Task: estimate the SevenNet-l3i5 (machine-learned potential) result for quartz-type GaAsO₄ (-2% biaxial strain parallel to (0001)).
Answer: strain-induced change in total energy 2.189 meV atom⁻¹ and mean biaxial stress (tension positive) -1.233 GPa

Q: What does HSEsol give for ordered Hf₀.₇₅Ti₀.₂₅O₂ [P4/mmm, #123]?
A: The calculated band gap is 2.76 eV.

Q: What does vdW-DF-C09 give for ordered PbZr₀.₅Ti₀.₅O₃ [Amm2, #38] (under uniaxial strain of -2% in the [100] direction)?
A: The calculated band gap is 2.21 eV.

Q: What does GGA-PBEsol give for cubic perovskite BaNbO₃ [Pm3̄m, #221]?
A: The average volume per atom is 13.6 Å^3/atom.
In the lab, it shows a volume of 13.18 Å³/atom (diffraction).

Q: What does RPBE give for B1 YAs?
A: The average volume per atom is 25.3 Å^3/atom.
When it is measured, the volume is 24.21 Å³/atom (diffraction).

Q: What does GGA-PBEsol give for AgCu5Sn2 [Pmm2] (-1.6% biaxial strain in the (001) plane)?
A: The near-Fermi-level density of states (DOS, window half-width ≈ 0.2 eV) is 0.273 states/eV per atom and the mean biaxial stress (tension positive) is -1.701 GPa.

Task: estimate the revPBE result for a two-dimensional structure of HAlO₂ (+2.4% in-plane uniaxial strain perpendicular to the shortest lattice vector).
Answer: VBM depth below vacuum 5.88 eV

Task: estimate the HSE result for InAlCdO₄ [R3m, #160].
Answer: calculated band gap 2.40 eV

Q: What does revTPSS give for TiMo [R3̄m, #166] (under an applied pressure of 3 GPa)?
A: The near-Fermi-level density of states (DOS, window half-width ≈ 0.2 eV) is 1.212 states/eV per atom and the avg. Fermi velocity vF is 4.199 10⁵ m/s.

Q: What does GGA-PBE give for AsTaO4 [Cmmm]?
A: The electron band mass is 0.39 m_e.

Task: estimate the GGA-PBE result for CoO [I-4m2].
Answer: average volume per atom 11.3 Å^3/atom
In experiments on CoO (Fm-3m), the volume is 9.65 Å³/atom (diffraction).

Task: estimate the SevenNet-0+D3(BJ) (machine-learned potential) result for ordered Ga₀.₇₅Al₀.₂₅N [P4̄3m, #215] (under uniaxial strain of -0.5% in the [111] direction).
Answer: average volume per atom 11.2 Å^3/atom